Computed values

DFT (r2SCAN) run on Ir5Pt (Cmmm), +2% biaxial strain in the (001) plane finished: lowest ω_opt(Γ) (< 0 if imaginary) = 86.54 cm^-1
DFT (PBEsol) run on GeSn8C (R3m) finished: lowest ω_opt(Γ) (< 0 if imaginary) = 25.18 cm^-1
PET-OMAD-S (machine-learned potential) run on TaIr (P4/mmm), +1.5% uniaxial strain along [100] finished: lowest ω_opt(Γ) (< 0 if imaginary) = 127.0 cm^-1
DFT (PBEsol) run on Zr2MoPt (Fm-3m) finished: lowest ω_opt(Γ) (< 0 if imaginary) = 146.5 cm^-1
DFT (PBEsol) run on Ti3Ir2NiAl3 (P-62m) finished: lowest ω_opt(Γ) (< 0 if imaginary) = 98.15 cm^-1
HSE03 run on LuTaO4 (P2/c) finished: lowest ω_opt(Γ) (< 0 if imaginary) = 84.72 cm^-1
DFT (PBEsol) run on HfTiRuPtSb2 (Cc), +0.8% uniaxial strain along [010] finished: lowest ω_opt(Γ) (< 0 if imaginary) = 92.69 cm^-1
hybrid DFT (HSE06) run on TiWNbC3 (P3m1) finished: lowest ω_opt(Γ) (< 0 if imaginary) = 101.7 cm^-1
SevenNet-0+D3(BJ) (machine-learned potential) run on In2Ga2Se3Te (Cm), +2% biaxial strain in the (100) plane, other dimensions held finished: lowest ω_opt(Γ) (< 0 if imaginary) = 24.28 cm^-1
hybrid DFT (HSE06) run on YNi2Si2 (I4/mmm), -1% biaxial strain in the (110) plane finished: lowest ω_opt(Γ) (< 0 if imaginary) = 124.4 cm^-1
DFT (PBEsol) run on TiAg5 (P4/mmm), on the lattice of HfAg5 finished: lowest ω_opt(Γ) (< 0 if imaginary) = 60.32 cm^-1
DFT (r2SCAN) run on Ga4SnAs2Se (I-42m) finished: lowest ω_opt(Γ) (< 0 if imaginary) = 68.56 cm^-1
DFT (PBEsol) run on ordered Cd0.25Hg0.25Zn0.5S (P-42m), +3.6% shear strain between [110] and [001] finished: lowest ω_opt(Γ) (< 0 if imaginary) = 41.23 cm^-1
SCC-DFTB (tight binding) run on hexagonal diamond Si, +0.75% biaxial strain in the (0001) plane finished: lowest ω_opt(Γ) (< 0 if imaginary) = 126.1 cm^-1
DFT (PBEsol) run on InGeSb (P213), on the lattice of AuGeSb finished: lowest ω_opt(Γ) (< 0 if imaginary) = -40.65 cm^-1
hybrid DFT (HSE06) run on Sr2Cu2Al (Immm) finished: lowest ω_opt(Γ) (< 0 if imaginary) = 89.80 cm^-1
hybrid DFT (HSE06) run on wurtzite SiGe (P63mc) finished: lowest ω_opt(Γ) (< 0 if imaginary) = 77.04 cm^-1
SevenNet-l3i5 (machine-learned potential) run on Sm2SbO2 (I4/mmm) finished: lowest ω_opt(Γ) (< 0 if imaginary) = 64.55 cm^-1
hybrid DFT (HSE06) run on TiRu2PtAl2 (Cmmm) finished: lowest ω_opt(Γ) (< 0 if imaginary) = 123.0 cm^-1
DFT (PBEsol) run on ZnSc2Hf (P4/mmm) finished: lowest ω_opt(Γ) (< 0 if imaginary) = 108.5 cm^-1, phonon-limited basal-plane resistivity at 300 K = 67.95 μΩ cm, phonon-induced electrical resistivity in the c direction at 300 K = 124.8 μΩ cm, electron-phonon coupling strength λ = 0.873, mean free path l_e of conduction electrons at 300 K = 2.246 nm
r²SCAN+D4 run on LiH (R3m), -4.5% biaxial strain in the (0001) plane finished: lowest ω_opt(Γ) (< 0 if imaginary) = 243.6 cm^-1, mean high-frequency relative permittivity = 3.856, directionally averaged long-wavelength refractive index = 1.964, birefringence Δn (n_e − n_o) = 0.035 [experiment: unstrained LiH (Fm-3m): electronic permittivity = 3.6 (table mostly at 300 K), refractive index = 1.9847 (at 589.2 nm, 298 K, prism refraction)]
DFT (PBEsol) run on Ba4NiZn (P4/mmm) finished: lowest ω_opt(Γ) (< 0 if imaginary) = 23.51 cm^-1
SevenNet-0+D3(BJ) (machine-learned potential) run on BaMgS2O8 (R-3) finished: lowest ω_opt(Γ) (< 0 if imaginary) = 94.53 cm^-1
DFT (PBEsol) run on ordered In0.25Ga0.75P0.5As0.5 (R3m) finished: lowest ω_opt(Γ) (< 0 if imaginary) = 41.17 cm^-1, average κ_L at 300 K = 17.01 W/m·K, lattice contribution to the thermal conductivity normal to the c axis at 300 K = 19.49 W/m·K, κ_l,avg (300 K, no isotope scattering) = 17.27 W/m·K
DFT (r2SCAN) run on Sc2C3N6 (C2/m) finished: lowest ω_opt(Γ) (< 0 if imaginary) = 158.0 cm^-1, average κ_L at 300 K = 10.00 W/m·K, κ_l,avg (300 K, no isotope scattering) = 10.01 W/m·K
hybrid DFT (HSE06) run on Hf2TaC3 (P-3m1) finished: lowest ω_opt(Γ) (< 0 if imaginary) = 102.3 cm^-1
DFT (PBEsol) run on ScSn (Cmcm) finished: lowest ω_opt(Γ) (< 0 if imaginary) = 70.74 cm^-1
MACE-MPA-0 (machine-learned potential) run on HfZr3Sn2N2 (P3m1) finished: lowest ω_opt(Γ) (< 0 if imaginary) = 58.26 cm^-1
DFT (r2SCAN) run on MgSnCl6 (R-3) finished: lowest ω_opt(Γ) (< 0 if imaginary) = 95.20 cm^-1
DFT (PBEsol) run on Mg2ZnO3 (I4/mmm), -1.2% uniaxial strain along [110] finished: lowest ω_opt(Γ) (< 0 if imaginary) = 154.5 cm^-1, average κ_L at 300 K = 19.85 W/m·K, lattice contribution to the thermal conductivity normal to the c axis at 300 K = 22.74 W/m·K, κ_l,avg (300 K, no isotope scattering) = 20.52 W/m·K
hybrid DFT (HSE06) run on D03 Fe3Ga (Fm-3m), +6.75% shear strain between [001] and [110] (remark: doubtful: the cells may be in different spin or electronic states, so their differences needn't come from the stated change) finished: lowest ω_opt(Γ) (< 0 if imaginary) = 172.9 cm^-1
SevenNet-0 (machine-learned potential) run on PdPtAgZn (I4/mmm) finished: lowest ω_opt(Γ) (< 0 if imaginary) = 74.40 cm^-1